First-principles data

ordered In0.25Ga0.375Al0.375N [Pm, no. 6] by PBE (remark: doubtful: it includes the strain energy of another functional's geometry) → ΔE_f -0.5 eV atom⁻¹
Pb2AlTaO6 [P4/mmm, no. 123], (001) biaxial strain, ε = +0.5% by PBE → length of lattice vector a 4.006 angstrom, c lattice constant 7.875 angstrom, density 9.437 g cm⁻³, average nearest-neighbour interatomic distance 2.109 angstrom, minimum first-shell coordination distance d_min of Pb 2.629 angstrom, maximum distance from Pb to its first-shell neighbors 3.001 angstrom
IrPt3Si4 [Pm, no. 6], uniaxial [001] strain of -1% by PBEsol → maximum distance from Ir to its first-shell neighbors 2.906 angstrom, mean transverse strain ε_trans 0.332 %
Na4TiP2O9 [Cmme, no. 67], +2% uniaxial deformation along [001], cell otherwise fixed by PET-OMAD-S (machine-learned potential) (remark: without LO-TO splitting) → top zone-centre optical mode 1135 1/cm
Ga2AlP2Sb [P3m1, no. 156] by SevenNet-0 (machine-learned potential) → softest optical mode frequency at q = 0 (negative if unstable) 53.05 1/cm
TiSiC2 [P3m1, no. 156] by PBE → ΔE_f -0.2 eV atom⁻¹
chromium tantalate [Cmmm, no. 65], (001) biaxial strain, ε = -1% by r2SCAN → maximum spin magnetic moment on a single atom 2.858 Bohr magnetons
Pb2TiSnO6 [Fm-3m, no. 225] by HSEsol → calculated min. direct gap 4.096 eV
PtCo3V2Si2 [Pm, no. 6] by r2SCAN → volume 12 A^3/atom
W5Mo2N7 [P-6m2, no. 187], strained +1.5% in shear between [0001] and [11-20] by PBEsol → calculated electronic band gap 0.0 eV
CsCl-type IrGa [Pm-3m] by PET-MAD-S 1.6 (machine-learned potential) → volume 14 A^3/atom [measured: volume 13.55 Å³/atom (diffraction)]
CdSn3Cu2O6 [P4mm, no. 99], under biaxial strain of -2.25% in the (001) plane, other dimensions fixed by PBE+D3(BJ) → average nearest-neighbour interatomic distance 2.080 angstrom, minimum first-shell coordination distance d_min of Sn 2.193 angstrom, maximum distance from Sn to its first-shell neighbors 2.283 angstrom
Ga2PAs [Cm] by vdW-DF → electron band mass 0.06 m0
SiTeO4 [Cmmm, no. 65] by PET-OMat-S (machine-learned potential) (remark: without LO-TO splitting) → top zone-centre optical mode 723 1/cm
Li2PbMgP2O8 [P-3, no. 147], uniaxial [11-20] strain of +1.6% by PBE → E_strain 1.077 meV/atom, uniaxial stress σ (positive in tension) 1.966 GPa
Ga2AlN3 [P3m1, no. 156], under biaxial strain of +2% in the (11-20) plane, other dimensions fixed by HSE06@PBE → calculated min. direct gap 3.345 eV [measured: Ga2AlN3 (alloy, P63mc): band gap 4.09 eV (film, photoluminescence peak)]